DFT results

PBEsol+U+D3(BJ)-ATM run on tetragonal strontium stannate finished: atomic volume = 13.0 Å³ per atom; vs experiment: SrSnO3 (Pnma): volume = 13.07 Å³/atom (diffraction)